Task: estimate the r2SCAN+rVV10 result for Lu2MgS4 [Fd-3m].
Answer: energy change on hydrolysis to give H2S -0.64 eV per H₂O

Q: What does r2SCAN+rVV10 give for PbReO4Cl [P6_3/m]?
A: The total magnetic moment per atom is 0.00 Bohr magnetons per atom.

Task: estimate the r2SCAN result for Na3Tl3Pb2F10 [C2/m].
Answer: calculated bandgap 3.28 eV

Task: estimate the r2SCAN linear response, Monte Carlo result for FeOF [Pca2_1] (transition: Néel).
Answer: AFM transition temperature T_N from linear-response Jij 722 K
Measurements on FeOF (rutile, P42/mnm) find a Néel temperature of 315 K (approximate, Mössbauer).

Task: estimate the r2SCAN result for Ag5Fe3Al2Se10 [Pm].
Answer: largest atomic magnetic moment 3.49 μ_B, saturation magnetic polarisation Js 0.00 T and E(lowest non-FM order) − E(FM) -369 meV per magnetic atom

Task: estimate the r2SCAN+rVV10 result for Mn2SeS [Pmc2_1].
Answer: total magnetic moment per atom 0.00 Bohr magnetons per atom

Task: estimate the PBE result for Heusler LuPd2In [Fm-3m].
Answer: formation energy -0.82 eV atom⁻¹

Q: What does r2SCAN+D3 give for LiSrBi [Pnma]?
A: The total magnetic moment per atom is 0.00 Bohr magnetons per atom.

Q: What does r2SCAN give for L21 Co2TiAl?
A: The formation energy is -0.60 eV atom⁻¹.
When it is measured, the formation enthalpy is -0.57 eV/atom (powder, 298 K, high-temperature direct synthesis calorimetry).

Task: estimate the r2SCAN+rVV10 result for elpasolite Rb2KScF6 [Fm-3m].
Answer: formation energy -3.59 eV atom⁻¹

Q: What does r2SCAN+rVV10 give for MnFe2S4 [Fd-3m]?
A: The formation energy is -0.66 eV atom⁻¹.

Task: estimate the r2SCAN result for Lu6MnBi2 [P-62m].
Answer: volume per atom 26.6 Å^3/atom

Task: estimate the r2SCAN result for Ag5CuPt2O8 [P2/m].
Answer: volume per atom 13.5 Å^3/atom

Task: estimate the r2SCAN result for K2AgInBi2 [Ibam].
Answer: formation energy -0.36 eV atom⁻¹

Task: estimate the PET-OMAD, anharmonic (SCPH), static frequency at 300 K (on a structure that the potential relaxed and DFT didn't) result for KBeH3 [Pnma] (temperature: 300).
Answer: static ω(Γ) of the lowest optical branch at T = 300 K (SCPH, MLIP) -34 cm⁻¹

Task: estimate the r2SCAN result for SrNi2Pt3 [P6/mmm].
Answer: largest atomic magnetic moment 0.55 μ_B, saturation magnetic polarisation Js 0.00 T, unsigned degree of spin polarisation at EF 0.0 % and E(lowest non-FM order) − E(FM) -17 meV per magnetic atom